Simulation summary

Task: estimate the BEEF-vdW result for orthorhombic CaTi2O4 [No. 63].
Answer: density of states within about 0.4 eV of the Fermi level 0.486 states/eV per atom

Q: What does HSE06 give for a copper-on-silver substitution in tetragonal Mg4La5Ag [No. 123] (substituted fraction x = 1/4)?
A: The substitution energy is 0.39 eV.

Task: estimate the PBEsol result for tetragonal HfZrTa2Si2 [No. 107].
Answer: lowest optical phonon at the zone centre (negative if imaginary) 108.9 cm⁻¹

Q: What does PBEsol give for a gallium-on-mercury substitution (site 1 of 3) in orthorhombic CdHg6SeTe6 [No. 44] (substituted fraction x = 1/12) (remark: doubtful)?
A: The substitution energy is 0.12 eV.

Q: What does PBEsol give for monoclinic Sn2Si3Ge2C [No. 6]?
A: The density of states within about 0.4 eV of the Fermi level is 0.175 states/eV per atom and the energy of mixing from Sn2Ge5C and Sn2Si5C in the Pm structure is -19.46 meV/atom.

Q: What does r2SCAN give for a bismuth-on-lutetium substitution in fergusonite lutetium tantalate [No. 15] (substituted fraction x = 1/4)?
A: The substitution energy is 7.05 eV.

Task: estimate the SCAN result for Bi2S2Te [Fmmm].
Answer: density of states within about 0.4 eV of the Fermi level 0.469 states/eV per atom

Task: estimate the r2SCAN result for orthorhombic TaNb3W4 [No. 47].
Answer: lattice constant a 3.226 Å, lattice constant b 4.564 Å and lattice constant c 9.127 Å

Q: What does optB88-vdW give for triclinic Al3InGa6P10 [No. 1] (remark: doubtful: it includes the strain energy of another functional's geometry)?
A: The energy of mixing from In2Ga3P5 and Al2Ga3P5 in the Imm2 structure is 1.096 meV/atom.

Task: estimate the r²SCAN+D3(BJ) result for rhombohedral GeSbSe3 [No. 148].
Answer: density 5.355 g/cm³, mean distance to the nearest neighbour 2.478 Å, lattice constant a 6.767 Å and mean distance from Ge to its 4 nearest neighbours 2.373 Å

Q: What does HISS give for monoclinic Zr3Pd3PtAs4 [No. 8]?
A: The theoretical band gap is 1.01 eV.

Task: estimate the HSE06 result for a neutral vacancy on the gallium sublattice in cubic V6RhGa [No. 200] (32-atom supercell, elemental reference states) (remark: doubtful: it includes the strain energy of another functional's geometry).
Answer: formation energy 4.31 eV

Task: estimate the r2SCAN result for Cu3Au-type TiIr3.
Answer: volume 14.3 Å³ per atom
When it is measured, the volume is 14.36 Å³/atom (diffraction).

Q: What does r²SCAN+rVV10 give for cubic Mn6GeSi [No. 200] (remark: doubtful: the run may have ended in a false, metastable or unconverged electronic or spin state)?
A: The volume is 11.6 Å³ per atom.

Q: What does HSE06 give for the (11-20) face of trigonal NiAuIn2 [No. 164] (t_film = 8.3 Å)?
A: The work function is 4.18 eV.

Task: estimate the CHGNet 0.3.0 (machine-learned potential) result for the (11-20) face of rhombohedral AgRu [No. 166] (t_film = 6.8 Å).
Answer: surface energy 1.07 J/m²

Task: estimate the r²SCAN+SOC result for the (11-20) face of trigonal Zr2TaC2N [No. 156] (t_film = 4.8 Å).
Answer: density of states within about 0.2 eV of the Fermi level 0.363 states/eV per atom

Task: estimate the HSE03 result for the (100) surface of TaCu [P4/nmm] (11.1 Å film).
Answer: theoretical band gap 0.00 eV

Task: estimate the PBEsol result for tetragonal Y2Hf3TiRh6 [No. 107].
Answer: density of states within about 0.4 eV of the Fermi level 0.785 states/eV per atom and energy of mixing from YHf2Rh3 and YTi2Rh3 in the P4/mmm structure 9.531 meV/atom

Q: What does vdW-DF-cx give for monoclinic Sn3Si4C3 [No. 8]?
A: The density of states within about 0.4 eV of the Fermi level is 0.193 states/eV per atom.

Task: estimate the optB88-vdW result for monoclinic Y3Au4Ga2 [No. 12].
Answer: density of states within about 0.2 eV of the Fermi level 0.514 states/eV per atom

Task: estimate the r2SCAN result for CuNiCo6Al4 [I4/mmm] (remark: doubtful: the cells may be in different spin or electronic states, so their differences needn't come from the stated change).
Answer: volume 11.3 Å³ per atom

Q: What does PBEsol give for tetragonal NaMg2AlSe4 [No. 121]?
A: The density is 3.295 g/cm³, the mean distance to the nearest neighbour is 2.491 Å, the lattice constant a is 6.296 Å, the lattice constant c is 10.54 Å and the mean distance from Se to its 4 nearest neighbours is 2.595 Å.

Q: What does BEEF-vdW give for a palladium-on-platinum substitution in cubic V7Pt [No. 229] (substituted fraction x = 1/4) (remark: doubtful: it includes the strain energy of another functional's geometry)?
A: The substitution energy is 1.28 eV.

Q: What does HSE06 give for orthorhombic LaZr7Si4 [No. 74] (far configuration)?
A: The density of states within about 0.4 eV of the Fermi level is 0.558 states/eV per atom.

Task: estimate the DD-r²SCANH result for a molybdenum-on-vanadium substitution in orthorhombic BiVO4 (bismuth vanadate) [No. 52] (substituted fraction x = 1/8).
Answer: theoretical widest gap near the Fermi level 2.052 eV, theoretical gap between filled and empty levels 0.970 eV, net spin moment of the cell 1 μB and largest spin moment on one atom 0.433 μB

Q: What does HSE06 give for the (100) face of monoclinic SrCa4S5 [No. 12] (t_film = 5.8 Å)?
A: The mean distance to the nearest neighbour is 2.619 Å, the distance between the film's outermost nuclei is 4.335 Å and the shortest distance between two atoms is 2.573 Å.

Q: What does r²SCAN+rVV10 give for Cd substituting for Ni in ilmenite NiTiO3 [R-3] (1 in 8) (remark: not the ground state)?
A: The net spin moment of the cell is 14 μB and the largest spin moment on one atom is 1.674 μB.

Task: estimate the PBEsol result for a film with its surfaces parallel to the (100) planes of FeGe2 (iron digermanide) (thickness ≈ 9 Å).
Answer: magnetic moment 0.33 μB per atom

Task: estimate the r2SCAN result for a mercury-on-aluminum substitution (site 6 of 6) in orthorhombic Al8As7Sb [No. 25] (substituted fraction x = 1/16).
Answer: substitution energy 1.84 eV

Q: What does mBEEF give for VPd3 [Pm-3m] (remark: doubtful: the average over energy may be far from the value at the Fermi level itself, and can even change the other way)?
A: The density of states within about 0.4 eV of the Fermi level is 1.111 states/eV per atom and the spin polarisation near the Fermi level is 66.89 %.

Task: estimate the r2SCAN result for orthorhombic LaCu2AsP [No. 63].
Answer: formation energy -0.80 eV per atom